{"formula": "AlGaB4", "sg": "Fddd, orthorhombic", "xc": "SevenNet-l3i5 (machine-learned potential)", "volume [Å³ per atom]": 9.0}
{"formula": "Si5Ge6C", "sg": "P3m1, trigonal", "case": "ε_[0001] = +0.75%, uniaxial", "xc": "r²SCAN", "volume [Å³ per atom]": 20.0}
{"formula": "GaSe", "sg": "Fm-3m, cubic", "xc": "DFT-LDA", "volume [Å³ per atom]": 19.6, "experiment": "GaSe (P63/mmc): volume 24.13 Å³/atom (diffraction)"}
{"formula": "InTe", "sg": "Pm-3m", "case": "at 6 GPa", "xc": "SCAN", "volume [Å³ per atom]": 25.2, "experiment": "InTe (Fm-3m) at ambient pressure: volume 29.22 Å³/atom (diffraction)"}